Simulation summary

DFT (PBEsol) gives tetragonal NiAuCu₂Sn₈ (#139) a density of states within about 0.4 eV of the Fermi level of 0.438 states/eV per atom.

MACE-MPA-0 (machine-learned potential) predicts that monoclinic Mg₄Se₃Te (#8) has a shear modulus (Hill average) of 16.01 GPa, a Young's modulus (Hill average) of 42.77 GPa, a highest zone-centre vibration of the computed cell of 279.9 cm⁻¹, a Poisson's ratio (Hill average) of 0.336, a longitudinal speed of sound in a polycrystal of 4.415 km/s and a transverse speed of sound in a polycrystal of 2.195 km/s.

DFT-LDA predicts that triclinic Sr₂TlInBr₅Cl (#1) has a computed band gap of 3.4 eV.

DFT-LDA predicts that orthorhombic YPt₂Cu₃ (#44) (remark: doubtful: it includes the strain energy of another functional's geometry) has a formation energy of -0.5 eV/atom.

DFT (PBEsol) predicts that tetragonal AlLaRu₂Ge₂ (#99) has a lowest optical phonon at the zone centre (negative if imaginary) of 88.19 cm⁻¹.

DFT (r2SCAN) predicts that Pb3CdSn2S6 (C2/m) (remark: doubtful: it includes the strain energy of another functional's geometry) has a formation energy of -0.6 eV/atom.

hybrid DFT (HSE06) gives orthorhombic RhCu₃ (#47) (in the unit cell of AuCu₃) a computed band gap of 0.0 eV.

MACE-MPA-0 (machine-learned potential) predicts that PtCoZnGa (F-43m) (remark: not the ground state; without LO-TO splitting) has a highest zone-center phonon of 188 cm-1.

r2SCAN+rVV10+SOC gives orthorhombic MgAl₃ (#69) a volume of 17 Å³/atom.

DFT-LDA predicts that monoclinic MnCo₄Pd (#10) has a magnetic moment of 1.7 μB/atom.

SevenNet-l3i5 (machine-learned potential) predicts that rhombohedral InGa₄As₃Sb₂ (#160) has an elastic constant C44 of 20.06 GPa, a Poisson's ratio (Hill average) of 0.288, a Vickers hardness (empirical estimate) of 3.344 GPa, a longitudinal speed of sound in a polycrystal of 3.756 km/s, a transverse speed of sound in a polycrystal of 2.048 km/s and an elastic Debye temperature of 226.4 K.

TASK predicts that hexagonal LiCaCO₃F (#187) (remark: doubtful) has a hole mass (harmonic mean over directions) of 1.599 m_e.

hybrid DFT (HSE06) predicts that Ti3TaAl2C2 (P3m1) has a formation energy of -0.8 eV/atom.

r2SCAN+D3(BJ)-ATM gives orthorhombic In₃AlP₃As (#38) (+1.2% equibiaxial strain in (010)) a lowest optical phonon at the zone centre (negative if imaginary) of 54.69 cm⁻¹.

MACE-MPA-0 (machine-learned potential) gives tetragonal Zr₃Zn₂In (#123) a volume of 20 Å³/atom.

DFT (PBEsol) predicts that monoclinic AlNb₂MoW₂ (#12) has a mean distance from Mo to its 8 nearest neighbours of 2.766 Å and a mean distance from W to its 8 nearest neighbours of 2.746 Å.

PET-OMat-S+D3(BJ) (machine-learned potential) gives tetragonal Sr₄Bi₂O (#107) a volume of 31 Å³/atom.

DFT (r2SCAN) predicts that hexagonal LaNi₃Cu₂ (#191) (-1.2% equibiaxial strain in (0001)) has a lowest optical phonon at the zone centre (negative if imaginary) of 49.28 cm⁻¹.

PET-OMat-S (machine-learned potential) predicts that hexagonal Nb₂AuC (#194) has a volume of 15 Å³/atom.

DFT (PBEsol) predicts that Mg2V2O7 (C2/m) (remark: doubtful: two programs disagree under PBEsol) has a static dielectric constant of 47. Experiment gives Mg2V2O7 (P-1) a static permittivity of 10.5 (polycrystal, microwave dielectric measurement).

DFT (r2SCAN) predicts that tetragonal PdPt₂Al₃ (#123) has a volume of 14 Å³/atom.

hybrid DFT (HSE06) gives AgNiP (I4/mmm) a density of states within about 0.2 eV of the Fermi level of 0.362 states/eV per atom.

r2SCAN-L predicts that ZnAlAsSe (R3m) has a hole mass (harmonic mean over directions) of 0.285 m_e.

DFT (PBEsol) gives monoclinic Mg₃ZnO₄ (#12) (under 3 GPa pressure) (remark: without LO-TO splitting) a highest zone-center phonon of 562 cm-1.